Mg2Os4IrSi3 (R3m, No. 160); DFT-r2SCAN; bulk modulus K 250 GPa
TiAl4C4 (P-3m1); DFT-PBE; bulk modulus K 176 GPa
LiAcSi (P63/mmc); DFT-r2SCAN; bulk modulus K 53 GPa
barium tungstate (I-42m, No. 121); DFT-r2SCAN; bulk modulus K 45 GPa; vs measured: BaWO4 (scheelite, I41/a): bulk modulus = 52 GPa (300 K, powder x-ray diffraction under pressure)
CsAgNpS3 (Cmcm); DFT-r2SCAN; bulk modulus K 33 GPa
MnAlSb2O6 (P-1, No. 2); r2SCAN+rVV10; bulk modulus K 43 GPa
WO3 (P21/c); DFT-r2SCAN; bulk modulus K 47 GPa
MgNiPdIn (F-43m, No. 216); DFT-r2SCAN; bulk modulus K 122 GPa
cobalt disilicide (Cmce, No. 64); DFT-r2SCAN; bulk modulus K 198 GPa; vs measured: CoSi2 (Fm-3m): bulk modulus = 158 GPa (298 K, 660 Å film on Si(100), from fitted C11 and C12, Brillouin scattering)
Sc3Zr2In3 (P63/mcm, No. 193); DFT-r2SCAN; bulk modulus K 79 GPa
Cs2CdPdF6 (Fm-3m, No. 225); r2SCAN+rVV10; bulk modulus K 73 GPa
Ba(OH)Br (Pnma); DFT-r2SCAN; bulk modulus K 25 GPa
MoRuP (P-62m); DFT-r2SCAN; bulk modulus K 273 GPa
Nd2CrN3 (Immm, No. 71); DFT-PBE; bulk modulus K 154 GPa
Sc3AlN (Pm-3m); DFT-PBE; bulk modulus K 109 GPa
copper titanate (P4/nmm, No. 129); r2SCAN+rVV10; bulk modulus K 136 GPa